Calculated properties

GaAl3P2As2 (space group P-4m2), Ge substituting for Al (next to 4 As), 1 in 12 | TPSS (remark: doubtful: it includes the strain energy of another functional's geometry) | ΔE_sub 1.7 eV
tetragonal Al2Mo2Ti (space group P4/mbm) | AM05 | density of states within about 0.4 eV of the Fermi energy 0.449 states/eV per atom
hexagonal PdPt2Zn3Zr3 (space group P-62m) | MACE-MPA-0 (machine-learned potential) | V/N 18 Å³ per atom
Ni2AgIn (space group P-3m1), (10-10) surface, 10.2 Å film | HSE06 hybrid DFT | WF 4.0 eV
orthorhombic BaCa2Sn2Sr (space group Pmn2_1) | HSE06 hybrid DFT | enthalpy of mixing ΔH_mix from the Pnma end members BaCaSn and SrCaSn 3.302 meV atom⁻¹
hexagonal Ag3Mg3Sn (space group P6_3/m), neutral v_Mg, relative to the pure elements, supercell of 28 atoms | r2SCAN meta-GGA | ΔEf 0.7 eV
SrScPd2Al (space group I-4m2), Sn substituting for Al, 1 in 5 | PET-OMAD-S (machine-learned potential) | ΔE_sub -0.2 eV
rhombohedral S4Se3Zn7 (space group R3m), P_S (site 1 of 4), doped with 25% phosphorus | r2SCAN meta-GGA (remark: doubtful) | net magnetic moment of the simulation cell (spin only) 0.080 Bohr magnetons | maximum local spin moment 0.044 Bohr magnetons
FeB-type HfSi (space group Pnma) | r2SCAN meta-GGA | a-axis length 6.864 Å | lattice parameter b 3.769 Å | unit-cell parameter c 5.221 Å [expt.: a = 6.889, b = 3.772, c = 5.223 Å (diffraction, on the paper's own axes)]
TaWNb2Si4P4 (space group I4mm) | r2SCAN meta-GGA | ΔHf -0.6 eV/atom
HfPtCuIn (space group F-43m), (110) surface, 6.8 Å film | DFT (PBEsol) | WF 4.4 eV
MoP2 (space group Cmc21), Ru substituting for Mo, 1 in 12 | DFT (PBEsol) | ΔE_sub 0.8 eV